First-principles data

formula  symmetry  case  experiment  functional  remark  result
Hf2Zr2WC5  R-3m  +0.5% biaxial strain in the (0001) plane  -  PBEsol  -  volume per atom 12.0 Å^3/atom
Ti2ScBiO6  No. 146  -  -  SevenNet-0 (machine-learned potential)  doubtful: it relaxed to a cell whose proportions differ from the given one's by over 8%  VRH shear modulus G 45.32 GPa; aggregate Young's modulus Y (VRH) 122.6 GPa; elastic stiffness constant C11 215.9 GPa; elastic stiffness constant C12 125.4 GPa; elastic stiffness constant C13 102.5 GPa; elastic stiffness constant C33 168.4 GPa
VSn2S6  No. 164  under an applied pressure of 3 GPa  -  LDA  -  spin polarization near the Fermi level 74.07 %; largest local spin magnetic moment μ_spin 1.013 μ_B
LuYAl2O6  No. 225  -  -  PBEsol  -  cell length a 7.323 angstrom; crystallographic density Dx 7.000 g cm⁻³; mean distance to the closest neighbouring atom 1.982 angstrom; smallest first-neighbour distance of lutetium 2.589 angstrom; distance from lutetium to the furthest atom in its first coordination sphere 2.589 angstrom
FeSi  No. 225  -  FeSi (cubic B20, P213): band gap 0.07 eV (single crystal, infrared reflectivity)  LAK  not the ground state  computed VBM–CBM gap 0.00 eV
Ge-I  -  -  -  LAK  -  computed VBM–CBM gap 0.18 eV
SnSiNSb  No. 156  under an applied pressure of 4 GPa  -  rev-vdW-DF2  -  volume per atom 22.5 Å^3/atom
Mo  Im-3m  -  volume 15.58 Å³/atom (diffraction)  PBE  -  volume per atom 15.7 Å^3/atom
rock-salt ZrN  Fm-3m  +3% biaxial strain in the (001) plane  unstrained ZrN (Fm-3m): volume 11.99 Å³/atom (diffraction)  PBE  -  volume per atom 12.7 Å^3/atom
ordered ZnS0.5Se0.5  No. 160  -  -  PBEsol  -  CBM effective mass 0.13 m0
ZnMn2Se4  Fd-3m  +1.5% uniaxial strain along [001]  -  PBEsol  -  crystallographic density Dx 5.688 g cm⁻³; mean distance to the closest neighbouring atom 2.456 angstrom; smallest first-neighbour distance of manganese 2.519 angstrom; distance from manganese to the furthest atom in its first coordination sphere 2.541 angstrom; average strain perpendicular to the loading direction -0.574 %
zinc-blende ZnSe  -  biaxial ε∥ = -4.5%, (001) plane  unstrained ZnSe (zinc blende, F-43m): highest zone-centre phonon 205 cm⁻¹ (powder, 300 K, Raman scattering)  PBE  without LO-TO splitting  ω_max(Γ) 213 1/cm
Zr4CN2  No. 139  -  -  SevenNet-0 (machine-learned potential)  -  formation enthalpy -1.28 eV per atom
HfZrTe2Se2  -  sheet  -  PBE  -  cell length a 3.870 angstrom; lattice constant b 6.672 angstrom; mean distance to the closest neighbouring atom 2.750 angstrom; thickness t measured between outermost atomic centres 3.392 angstrom; smallest first-neighbour distance of tellurium 2.912 angstrom; distance from tellurium to the furthest atom in its first coordination sphere 2.932 angstrom
In4B3P7  No. 160  -  -  PET-MAD-S 1.6 (machine-learned potential)  -  elastic stiffness constant C44 36.74 GPa; Poisson's ratio (Hill) 0.294; Vickers hardness HV from an empirical formula 6.096 GPa; longitudinal sound velocity vl (polycrystalline) 5.642 km/s; polycrystalline shear wave velocity 3.045 km/s; θD from elastic constants 377.2 K
BiAlSe3  No. 167  lattice parameters set to YAlSe3 values  -  PBE  doubtful  density of states within about 0.2 eV of the Fermi energy 0.099 states/eV per atom